First-principles data

We ran MACE-MPA-0 (machine-learned potential) on GaTa [Cmmm] (-1.5% uniaxial strain along [010]) and found that its volume is 16.8 Å³ per atom.
We ran PBE on L12 trinickel silicide and found that its volume is 10.8 Å³ per atom.
When Re₂YSiC [Cmcm, no. 63] is calculated with PBEsol, the volume is 15.3 Å³ per atom.
When Co5Cu3 [P-6m2] (+2.4% biaxial strain in the (0001) plane) is calculated with SevenNet-l3i5 (machine-learned potential), the volume is 11.6 Å³ per atom.
When Zr₂HfS₆ [I4/mmm, no. 139] is calculated with PBE, the volume is 20.3 Å³ per atom.
We ran PBEsol on ordered W₀.₅Mo₀.₅Si₂ [C2/m, no. 12] and found that its volume is 13.3 Å³ per atom.
When Ge2SSe [Amm2] is calculated with LDA, the volume is 19.7 Å³ per atom.
When Au₂Ti [I4/mmm, no. 139] is calculated with PET-OMat-S (machine-learned potential), the volume is 17.1 Å³ per atom. Measurements on it find a volume of 16.74 Å³/atom (diffraction).